{"compound": "Pt5Mo3", "space_group": "Pmm2", "system": "+3.6% strain applied along the [100] axis", "method": "HSE06", "density of states within about 0.2 eV of the Fermi level [states/eV per atom]": 0.618}
{"compound": "MoTiAs2", "space_group": "Pmc21", "method": "PBEsol", "density of states within about 0.2 eV of the Fermi level [states/eV per atom]": 0.435}
{"compound": "rutile-type tantalum dioxide", "method": "WC", "density of states within about 0.2 eV of the Fermi level [states/eV per atom]": 0.403}
{"compound": "AuCu2Te6", "space_group": "P-31m", "system": "keeping the Pd2AuTe6 lattice", "method": "OFR2", "density of states within about 0.2 eV of the Fermi level [states/eV per atom]": 0.523}
{"compound": "TaS2", "system": "sheet", "method": "MS2", "density of states within about 0.2 eV of the Fermi level [states/eV per atom]": 0.509}
{"compound": "ZnLaCa", "space_group": "I4mm", "method": "HSE06", "density of states within about 0.2 eV of the Fermi level [states/eV per atom]": 0.717, "mean Fermi velocity [10⁵ m/s]": 3.633}
{"compound": "Al3Ru2", "space_group": "I4/mmm", "system": "-0.75% strain applied along the [100] axis", "method": "rSCAN", "remark": "doubtful: the average over energy may be far from the value at the Fermi level itself, and can even change the other way", "density of states within about 0.2 eV of the Fermi level [states/eV per atom]": 0.235}
{"compound": "Pb2Pd2LaCa", "space_group": "P-3m1", "method": "HSE06", "density of states within about 0.2 eV of the Fermi level [states/eV per atom]": 0.378}
{"compound": "Ta7Si", "space_group": "I4/mmm", "method": "SOGGA11", "density of states within about 0.2 eV of the Fermi level [states/eV per atom]": 1.031}
{"compound": "Ru2NdCP", "space_group": "Cmcm", "method": "PBEsol+SOC", "density of states within about 0.2 eV of the Fermi level [states/eV per atom]": 1.274, "largest spin moment on one atom [μB]": 2.880, "largest orbital moment on one atom, in size [μB]": 1.973}
{"compound": "TaTi", "space_group": "Pmmn", "method": "WC", "density of states within about 0.2 eV of the Fermi level [states/eV per atom]": 1.415}
{"compound": "InAgSTe", "space_group": "R3m", "method": "TASK", "density of states within about 0.2 eV of the Fermi level [states/eV per atom]": 0.248}
{"compound": "W7Nb", "space_group": "P4/mmm", "system": "at a pressure of 8 GPa", "method": "HISS+SOC", "density of states within about 0.2 eV of the Fermi level [states/eV per atom]": 0.225}
{"compound": "In5CdPd2", "space_group": "Amm2", "system": "at a pressure of 3 GPa", "method": "MGGAC", "density of states within about 0.2 eV of the Fermi level [states/eV per atom]": 0.283}
{"compound": "Re3S5Se", "space_group": "P3m1", "method": "optB86b-vdW+SOC", "density of states within about 0.2 eV of the Fermi level [states/eV per atom]": 0.873}
{"compound": "Ba4In", "space_group": "I4/m", "method": "PBEsol", "density of states within about 0.2 eV of the Fermi level [states/eV per atom]": 1.038, "shear modulus (Hill average) [GPa]": 7.99, "Young's modulus (Hill average) [GPa]": 19.60, "elastic constant C11 [GPa]": 16.95, "elastic constant C12 [GPa]": 7.72, "elastic constant C13 [GPa]": 8.15}
{"compound": "Ga3Co2", "space_group": "P-3m1", "system": "+1% strain applied along the [0001] axis", "method": "vdW-DF-cx", "density of states within about 0.2 eV of the Fermi level [states/eV per atom]": 0.834}
{"compound": "NiO2", "space_group": "P42/mnm", "method": "rVV10+SOC", "density of states within about 0.2 eV of the Fermi level [states/eV per atom]": 0.863, "largest spin moment on one atom [μB]": 0.185, "largest orbital moment on one atom, in size [μB]": 0.008}
{"compound": "InNi4Gd", "space_group": "F-43m", "system": "keeping the UNi4In lattice", "method": "PBEsol+U", "density of states within about 0.2 eV of the Fermi level [states/eV per atom]": 0.665, "spin polarisation near the Fermi level [%]": 7.86, "largest spin moment on one atom [μB]": 7.038}
{"compound": "MoB", "space_group": "I41/amd", "method": "r²SCAN+D3(BJ)", "density of states within about 0.2 eV of the Fermi level [states/eV per atom]": 0.307}
{"compound": "Zn3CoSr", "space_group": "Pm-3m", "system": "at a pressure of 15 GPa", "method": "r2SCAN", "density of states within about 0.2 eV of the Fermi level [states/eV per atom]": 0.379}
{"compound": "Sn3Ge3Si2", "space_group": "R3m", "method": "vdW-DF", "density of states within about 0.2 eV of the Fermi level [states/eV per atom]": 0.106}
{"compound": "SnIn2Au6", "space_group": "C2/m", "method": "LDA", "density of states within about 0.2 eV of the Fermi level [states/eV per atom]": 0.308}
{"compound": "NbV2Si", "space_group": "Ama2", "method": "r2SCAN", "density of states within about 0.2 eV of the Fermi level [states/eV per atom]": 1.207}
{"compound": "L10 PtNi", "lab value": "Ni0.5Pt0.5 (alloy, Fm-3m): ordered moment = 0.28 μB (for Ni, magnetic diffuse neutron scattering)", "method": "LDA (VWN)", "density of states within about 0.2 eV of the Fermi level [states/eV per atom]": 1.740, "mean Fermi velocity [10⁵ m/s]": 2.890, "spin polarisation near the Fermi level [%]": -33.74, "largest spin moment on one atom [μB]": 0.617}
{"compound": "CoCeSi", "space_group": "P4/nmm", "method": "r²SCAN+rVV10", "density of states within about 0.2 eV of the Fermi level [states/eV per atom]": 1.012, "spin polarisation near the Fermi level [%]": 80.37, "largest spin moment on one atom [μB]": 0.673}
{"compound": "AlAgPtRh", "space_group": "F-43m", "method": "PBEsol", "density of states within about 0.2 eV of the Fermi level [states/eV per atom]": 0.646, "mean Fermi velocity [10⁵ m/s]": 4.096}
{"compound": "Ga4Ni5Mn", "space_group": "P4/mmm", "system": "at a pressure of 5 GPa", "method": "PBEsol", "density of states within about 0.2 eV of the Fermi level [states/eV per atom]": 0.516, "spin polarisation near the Fermi level [%]": -7.80, "largest spin moment on one atom [μB]": 3.229}
{"compound": "ZnBiSbO", "space_group": "P4/nmm", "system": "keeping the YZnSbO lattice", "method": "PBEsol", "density of states within about 0.2 eV of the Fermi level [states/eV per atom]": 0.160}
{"compound": "Pt4Co5Ti", "space_group": "P4/mmm", "method": "WC", "density of states within about 0.2 eV of the Fermi level [states/eV per atom]": 1.458, "spin polarisation near the Fermi level [%]": -70.91, "largest spin moment on one atom [μB]": 1.893}
{"compound": "Zr6SiP2", "space_group": "P-62m", "method": "LDA", "density of states within about 0.2 eV of the Fermi level [states/eV per atom]": 0.344}
{"compound": "TiTaSe4", "space_group": "P-3m1", "method": "r²SCAN+D3(BJ)", "density of states within about 0.2 eV of the Fermi level [states/eV per atom]": 0.431}